Calculated properties

CaSb (space group P-62m)
functional: r2SCAN+rVV10
volume: 32 Å³/atom

ScCu<sub>4</sub>Zn<sub>2</sub>Al (space group R-3m)
functional: DFT (r2SCAN)
volume: 14 Å³/atom

Sc<sub>3</sub>MnNi<sub>2</sub> (space group P4/mmm)
functional: DFT (r2SCAN)
volume: 17 Å³/atom

CaPd<sub>4</sub>In<sub>8</sub> (space group I4/mmm)
functional: DFT (r2SCAN)
volume: 20 Å³/atom

Li<sub>2</sub>Sr<sub>2</sub>Nb<sub>4</sub>O<sub>13</sub> (space group I4/mmm)
functional: DFT (r2SCAN)
volume: 13 Å³/atom

ZrSbSe4 (space group C2/m)
functional: r2SCAN+rVV10
volume: 27 Å³/atom

CaNi(SeO4)2 (space group R-3)
functional: r2SCAN+U
volume: 12 Å³/atom

MgMn<sub>2</sub>O<sub>4</sub> (space group I4<sub>1</sub>/a)
functional: r2SCAN+U
volume: 11 Å³/atom
experiment: MgMn2O4 (I41/amd): volume 10.88 Å³/atom (diffraction)

YSbOSe<sub>2</sub> (space group P4/nmm)
functional: r2SCAN+rVV10
volume: 22 Å³/atom

RaZnP<sub>2</sub>O<sub>7</sub> (space group P-1)
functional: DFT (r2SCAN)
volume: 14 Å³/atom

ordered SrPtGa<sub>0.5</sub>Al<sub>0.5</sub> (space group Ibam)
functional: DFT (r2SCAN)
volume: 23 Å³/atom

Li<sub>2</sub>Sc<sub>2</sub>NpS<sub>6</sub> (space group C2/m)
functional: DFT (r2SCAN)
volume: 21 Å³/atom